Computed values

crystal & symmetry & case & experiment & theory & remark & result \\
\hline
GaAl2Sb3 & P3m1 & (11-20) surface, 8.8 Å film & - & r2SCAN & - & calculated bandgap 0.97 eV \\
Ir1 Na4 O4 & #87 & (001) facet, film 9.5 angstroms in thickness & - & PBE & doubtful & D(E) averaged from about 0.2 eV below to about 0.2 eV above E$_{F}$ 1.273 states/eV per atom; max. atomic spin moment m$_{s}$ 0.275 Bohr magnetons \\
Co2 Ni1 Si6 & #71 & (001) facet, film 5.6 angstroms in thickness & - & LDA & - & electron work function 5.04 eV \\
tetradymite (Bi$_{2}$Te$_{2}$S) & #166 & - & band gap = 0.22 eV (polycrystal, from the Seebeck coefficient against temperature) & HSEsol & - & calculated bandgap 0.65 eV \\
CaC2-type BaO$_{2}$ & - & (110) facet, film 8.0 angstroms in thickness & - & PBEsol & - & ionization potential 3.22 eV \\
Ge1 N4 Si2 & #11 & O substituting for N (ON) (site 4 of 4), on 1 of 16 sublattice sites & - & r2SCAN & doubtful: it includes the strain energy of another functional's geometry & energy of substitution -0.47 eV \\
Co1 Nb1 Pb1 & #216 & (110) facet, film 4.2 angstroms in thickness & - & PBEsol & - & electron work function 4.22 eV \\
Si1 Sn1 & #225 & - & - & PET-OMAD-S (machine-learned potential) & - & average volume per atom 21.7 Å³/atom \\
Al3 Hf2 Pd1 & #166 & - & - & PBEsol & - & D(E) averaged from about 0.4 eV below to about 0.4 eV above E$_{F}$ 0.793 states/eV per atom \\
Cu2 Ni1 & #225 & - & - & PBEsol & - & unit cell dimension a 5.404 Å; D$_{calc}$ 7.821 g/cc; mean nearest-neighbor separation 2.340 Å; shortest interatomic distance 2.340 Å \\
SrCaTi2O6 & I-42m & (100) surface, 10.8 Å film & - & PET-MAD-S 1.6 (machine-learned potential) & - & surface formation energy 1.13 J/m² \\
Lu4Ag2LiCuS8 & Cm & - & - & PBEsol & - & formation enthalpy -1.49 eV/atom \\
Ga1 Na1 Se2 & #140 & (101) facet, film 4.9 angstroms in thickness & - & optB88-vdW & - & ionization potential 4.49 eV \\
Cu1 Ni2 & #164 & - & - & PBE & - & formation enthalpy 0.02 eV/atom \\
SrCaPBr & P4/mmm & (110) surface, 9.2 Å film & - & PBEsol & - & ionization potential 3.33 eV \\
N6 Ti5 Zr1 & #12 & - & - & PET-OMat-S (machine-learned potential) & - & B$_{0}$ 258 GPa \\
Li2ZrN2 & P-3m1 & neutral Zr vacancy, 45-atom cell & - & revPBE & doubtful & net μ$_{spin}$ per cell 2.021 Bohr magnetons \\
tetragonal WSi$_{2}$ & - & neutral W antisite on the Si site (WSi), 27-atom supercell at -0.5% (001) epitaxial strain & - & PBEsol & - & avg. 1NN radial relaxation around the defect (+ outward, − inward) 0.017 Å; maximum host-atom displacement 0.040 Å \\
breithauptite (NiSb) & P63/mmc & (10-10) surface, 13.7 Å film & - & PBE & - & surface formation energy 0.78 J/m² \\
Al3 N4 Y1 & #12 & - & - & PBE & - & average volume per atom 10.5 Å³/atom \\
Ge1 Se2 Sn1 & #11 & 2D form, 1-layer-thick film & - & rev-vdW-DF2 & - & calculated direct band gap 1.208 eV \\
Al3 As3 Ga1 Sb1 & #8 & - & - & LDA & - & formation enthalpy -0.34 eV/atom \\
Fe2CoNi5 & Pmmm & Cr substituting for Fe, 1 in 8 & - & PBEsol & - & unit cell dimension a 3.469 Å; lattice constant b 3.528 Å; c-axis length 6.931 Å; average of the 12 shortest interatomic distances from the doping site 2.466 Å; relative change in mean atomic volume 0.034 % \\
Nb2 O5 & #59 & (010) facet, film 12.9 angstroms in thickness & Nb2 O5 (phase not stated): electron affinity = 4.25 eV (from conduction band minimum versus vacuum) & PBE & - & E$_{vac}$ − E$_{CBM}$ 4.72 eV \\